Computed values

When In4GaBAs6 (C222, #21) is calculated with DFT-PBEsol (remark: without LO-TO splitting), the highest Γ-point phonon frequency is 497 cm⁻¹.
We ran DFT (r2SCAN) on red lead (Pb3O4) (Pbam, #55) (-1.5% isotropic strain within the (100) plane) (remark: without LO-TO splitting) and found that its highest Γ-point phonon frequency is 527 cm⁻¹. Experimentally, unstrained Pb3O4 (minium, P42/mbc) has a highest zone-centre phonon of 548 cm⁻¹ (powder, 295 K, micro-Raman).
When La2TiNbGe2 (P-4m2) is calculated with DFT (r2SCAN) (remark: without LO-TO splitting), the highest Γ-point phonon frequency is 262 cm⁻¹.
When L10 NiFe (P4/mmm) (-1.5% uniaxial strain along [100]) is calculated with MACE-MPA-0 (machine-learned potential) (remark: without LO-TO splitting), the highest Γ-point phonon frequency is 255 cm⁻¹.
We ran DFT-PBEsol on TiIn6 (Fm-3m) (remark: without LO-TO splitting) and found that its highest Γ-point phonon frequency is 179 cm⁻¹.
When wurtzite CdTe (P63mc) (+3% shear strain between [11-20] and [1-100]) is calculated with DFT (LDA) (remark: without LO-TO splitting), the highest Γ-point phonon frequency is 159 cm⁻¹. In experiments on unstrained CdTe (F-43m), the highest zone-centre phonon is 141 cm⁻¹ (Raman scattering).
We ran hybrid DFT (HSE06) on YScInAl (P4mm, #99) (remark: without LO-TO splitting) and found that its highest Γ-point phonon frequency is 242 cm⁻¹.
We ran DFT (r2SCAN) on MgHg3S3Se (R3m, #160) (remark: without LO-TO splitting) and found that its highest Γ-point phonon frequency is 346 cm⁻¹.
When WPt2Cu (P4/mmm, #123) (+1.5% (100) biaxial strain, out-of-plane dimension fixed) is calculated with hybrid DFT (HSE06) (remark: without LO-TO splitting), the highest Γ-point phonon frequency is 193 cm⁻¹.
We ran HSE06+D3 on PS (C2/c, #15) (pressurized to 3 GPa) (remark: without LO-TO splitting) and found that its highest Γ-point phonon frequency is 498 cm⁻¹.
We ran hybrid DFT (HSE06) on BaGe2Te3 (P-3m1, #164) (remark: without LO-TO splitting) and found that its highest Γ-point phonon frequency is 160 cm⁻¹.
When Sc2S (P-3m1) (+3.6% uniaxial strain along [1-100]) is calculated with WC (remark: without LO-TO splitting), the highest Γ-point phonon frequency is 345 cm⁻¹.
We ran bond-order (force field) on Cd5Se3Te2 (R3m) (-1.5% uniaxial strain along [0001]) (remark: without LO-TO splitting) and found that its highest Γ-point phonon frequency is 220 cm⁻¹.
When ordered Nb0.5Ta0.5B (Pmc21, #26) is calculated with DFT-PBEsol (remark: without LO-TO splitting), the highest Γ-point phonon frequency is 649 cm⁻¹.
We ran BEEF-vdW on In3AlAs2Sb2 (Cmm2, #35) (under uniaxial strain of +1% in the [010] direction, other dimensions fixed) (remark: doubtful: differences from other cells or methods may come from unequal k-meshes, smearings or other settings; without LO-TO splitting) and found that its highest Γ-point phonon frequency is 286 cm⁻¹.
When Sn2Ge5C (Cmm2, #35) (+1.6% isotropic strain within the (100) plane) is calculated with DFT (r2SCAN) (remark: without LO-TO splitting), the highest Γ-point phonon frequency is 473 cm⁻¹.